* hafnium oxysulfide (P2<sub>1</sub>3), (001) surface plane, 11.3 Å film: PBE0@PBE calculated bandgap energy 4.02 eV
* thortveitite-type yttrium disilicate, (110) surface plane, 10.8 Å film: HSE06@PBE calculated bandgap energy 5.85 eV
* thallium indium gallium selenide Tl<sub>2</sub>InGaSe<sub>4</sub> (I-42m): HSE06@PBE calculated bandgap energy 1.16 eV
* WS2, sheet: rev-vdW-DF2 calculated bandgap energy 1.90 eV
* ordered W<sub>0.5</sub>Mo<sub>0.5</sub>S<sub>2</sub> (Cm), 2D form, 1 layer: HSE06@PBE calculated bandgap energy 2.44 eV; vs experimental value: W0.5Mo0.5S2 (alloy, P63/mmc): band gap 2.2 eV (1 layer, 300 K, scanning tunnelling spectroscopy)
* hafnium silicate (Cmmm), (010) surface plane, 13.0 Å film: HSE06@PBE calculated bandgap energy 3.49 eV; vs experimental value: bulk HfSiO4 (amorphous): band gap 6.0 eV
* CsBaI3 (Pnma): HSE06@PBE (remark: doubtful: a label or description may not fit the structure that was computed) calculated bandgap energy 4.62 eV
* copper, (0001)-cut slab, about 8 Å thick, with Rh for the outermost Cu: PBEsol calculated bandgap energy 0.00 eV
* Li3Ag (Fm-3m), (110) surface, 4.5 Å film: PBEsol calculated bandgap energy 0.00 eV
* ordered In<sub>0.5</sub>Ga<sub>0.5</sub>Se (P6<sub>3</sub>mc), 2D form, 3 layers: PBE+D3(BJ) calculated bandgap energy 0.77 eV
* ZrO2, (010) film, about 8 Å thick, with Sn for the outermost Zr: HSE06@PBE calculated bandgap energy 3.26 eV
* gallium aluminum arsenide Ga<sub>2</sub>AlAs<sub>3</sub> (Cm): HSE06@PBE calculated bandgap energy 1.50 eV
* iron cobalt boride FeCoB (Fmmm), (110) surface plane, 5.3 Å film: PBE calculated bandgap energy 0.00 eV
* TlZn<sub>3</sub> intermetallic (Immm): PBEsol calculated bandgap energy 0.00 eV
* silica, (100)-cut slab, about 13 Å thick: r2SCAN calculated bandgap energy 5.36 eV
* barium silver sulfide BaAg<sub>2</sub>S<sub>2</sub> (P-3m1), (11-20) surface plane, 6.6 Å film: PBE calculated bandgap energy 1.15 eV
* ordered Sn<sub>0.5</sub>Ge<sub>0.5</sub>O<sub>2</sub> (I-4m2): HSE06@PBE calculated bandgap energy 2.66 eV
* TiTaAl4 (Amm2), (010) surface, 5.8 Å film: PBEsol calculated bandgap energy 0.00 eV
* SnSi<sub>3</sub>CGe<sub>3</sub> (Cm), (010) surface plane, 9.5 Å film: rev-vdW-DF2 calculated bandgap energy 0.00 eV
* Mo<sub>4</sub>S<sub>3</sub>TeSe<sub>4</sub> (Pm): LDA calculated bandgap energy 0.58 eV
* Si2N2O (Cmc21): PBE0@PBE calculated bandgap energy 7.14 eV
* fluorite-type strontium fluoride, (311) surface plane, 10.4 Å film: PBE0@PBE calculated bandgap energy 8.14 eV
* HgZnSSe (P3m1): HSE06 calculated bandgap energy 1.16 eV
* Al<sub>3</sub>As<sub>2</sub>Sb (Imm2): HSEsol calculated bandgap energy 1.64 eV
* In2TeSe (P3m1), sheet, 3 layers: HSE06@PBE calculated bandgap energy 1.16 eV
* ordered Ge<sub>0.5</sub>Si<sub>0.5</sub>C (R3m), (11-20) surface plane, 7.9 Å film: PBEsol calculated bandgap energy 0.00 eV
* Sn<sub>3</sub>Bi<sub>2</sub> intermetallic (P-3m1): r2SCAN+SOC calculated bandgap energy 0.00 eV
* ordered Cd<sub>0.5</sub>Zn<sub>0.5</sub>Te (R3m): HSE06@PBE calculated bandgap energy 1.33 eV
* molybdenum disilicide, (001)-cut slab, about 8 Å thick, with As for the outermost Si: rSCAN calculated bandgap energy 0.00 eV
* ordered Hf<sub>0.5</sub>Ti<sub>0.5</sub>O<sub>2</sub> (Pmma): HSE06 calculated bandgap energy 3.52 eV; vs experimental value: Hf0.5Ti0.5O2 (orthorhombic, Pbcn): optical gap 3.42 eV (film, annealed, indirect allowed transition, XPS Hf:Ti 0.38:0.62, optical absorption)
* rhombohedral chromium tribromide, 2D form, 2 layers: rev-vdW-DF2 calculated bandgap energy 1.42 eV; vs experimental value: bulk CrBr3 (R-3): optical gap 1.48 eV (1.6 K, photoluminescence)
* AuAgSSe (R3m), (11-20) surface plane, 8.0 Å film: rSCAN calculated bandgap energy 0.00 eV